DFT results

Task: estimate the hybrid DFT (HSE06) result for BaSrTlTaO6 (F-43m).
Answer: average volume per atom 14.6 A^3/atom

Q: What does SevenNet-l3i5 (machine-learned potential) give for Co4Rh (I4/m) ((001)-plane biaxial strain: +2%)?
A: The average volume per atom is 11.5 A^3/atom.

Task: estimate the DFT (LDA) result for SnMoTe4 (Cm).
Answer: average volume per atom 26.7 A^3/atom

Q: What does PET-OMat-S (machine-learned potential) give for YSc2AlN4 (R-3m) (at a pressure of 6 GPa)?
A: The average volume per atom is 11.2 A^3/atom.

Task: estimate the DFT (r2SCAN) result for Mg4TaPN6 (Cm).
Answer: average volume per atom 12.1 A^3/atom

Task: estimate the DFT (r2SCAN) result for Fe3Co4Ge (P4/mmm) (at a pressure of 8 GPa).
Answer: average volume per atom 11.1 A^3/atom

Task: estimate the PET-OMat-S (machine-learned potential) result for V3Ir5 (Amm2).
Answer: average volume per atom 14.0 A^3/atom

Q: What does DFT (PBEsol) give for CdPb3S4 (Pm-3m)?
A: The average volume per atom is 24.3 A^3/atom.

Measurements on In (I4/mmm) find a volume of 26.14 Å³/atom (diffraction).
Task: estimate the DFT (r2SCAN) result for indium metal (In) (Cmcm).
Answer: average volume per atom 26.6 A^3/atom

As measured, AgGaS2 (I-42d) has a volume of 21.30 Å³/atom (diffraction).
Task: estimate the MACE-MPA-0 (machine-learned potential) result for chalcopyrite AGS.
Answer: average volume per atom 22.2 A^3/atom

Q: What does DFT (LDA) give for TaIrGe (P-62m)?
A: The average volume per atom is 15.2 A^3/atom.

Q: What does DFT (r2SCAN) give for B3N2As (I-4m2) (+1.5% [110] uniaxial strain)?
A: The average volume per atom is 8.3 A^3/atom.

Task: estimate the PET-OMat-S (machine-learned potential) result for Li2CrOF5 (Cm).
Answer: average volume per atom 11.8 A^3/atom

In the lab, GeS2 (I-42d) shows a volume of 22.88 Å³/atom (diffraction).
Q: What does BEEF-vdW give for germanium disulphide (GeS2) (Cmc21)?
A: The average volume per atom is 21.9 A^3/atom.

Task: estimate the DFT (PBEsol) result for Ca3Cd2 (Immm).
Answer: average volume per atom 30.4 A^3/atom

Task: estimate the DFT (r2SCAN) result for TaW2Ge6 (C222).
Answer: average volume per atom 15.4 A^3/atom

Q: What does PET-OMat-S (machine-learned potential) give for Hf6NiPt (Pm-3)?
A: The average volume per atom is 19.5 A^3/atom.

Q: What does SCAN give for Ta2HfB6 (P6/mmm)?
A: The average volume per atom is 9.2 A^3/atom.

Q: What does DFT (PBEsol) give for CsRbGeCl4 (I4mm) (+1% uniaxial strain along [110])?
A: The average volume per atom is 31.9 A^3/atom.

In experiments on VSi2 (P6422), the volume is 12.82 Å³/atom (diffraction).
Task: estimate the mBEEF result for vanadium disilicide (VSi2) (Fddd).
Answer: average volume per atom 12.4 A^3/atom

Q: What does hybrid DFT (HSE06) give for CaSc2Ru (P4/mmm)?
A: The average volume per atom is 24.1 A^3/atom.

In the lab, RbCO3 (P21/c) shows a volume of 15.37 Å³/atom (diffraction).
Q: What does DFT (r2SCAN) give for RbCO3 (R-3c)?
A: The average volume per atom is 20.2 A^3/atom.

Task: estimate the HSE12s result for HfTiPd2W2 (Imm2) (+2.25% [010] uniaxial strain).
Answer: average volume per atom 17.1 A^3/atom

Q: What does r2SCAN+rVV10 give for BiSb3Te6 (R3m)?
A: The average volume per atom is 33.3 A^3/atom.

Q: What does DFT (r2SCAN) give for Cd3HgS3Te (Cm)?
A: The average volume per atom is 27.7 A^3/atom.

Q: What does hybrid DFT (HSE06) give for ordered Sc0.5Al0.5N (P4/nmm) (at a pressure of 4.5 GPa)?
A: The average volume per atom is 9.8 A^3/atom.

Task: estimate the hybrid DFT (HSE06) result for AgHgBi2As2 (Pm).
Answer: average volume per atom 26.1 A^3/atom

Q: What does hybrid DFT (HSE06) give for Hf2TiN2 (C2/m)?
A: The average volume per atom is 12.9 A^3/atom.

As measured, SrCN2 (R-3m) has a volume of 17.12 Å³/atom (293 K, diffraction).
Task: estimate the PET-MAD-S 1.6 (machine-learned potential) result for beta-strontium carbodiimide.
Answer: average volume per atom 17.3 A^3/atom

Task: estimate the LDA+U result for anti-ThCr2Si2-type Er2BiO2 (I4/mmm).
Answer: average volume per atom 18.6 A^3/atom

Task: estimate the SevenNet-l3i5 (machine-learned potential) result for CoGaAl2 (Cmcm).
Answer: average volume per atom 14.4 A^3/atom

Q: What does DFT (PBEsol) give for Sr4Mn4SnGe3 (I4mm) (remark: not the ground state)?
A: The average volume per atom is 23.6 A^3/atom.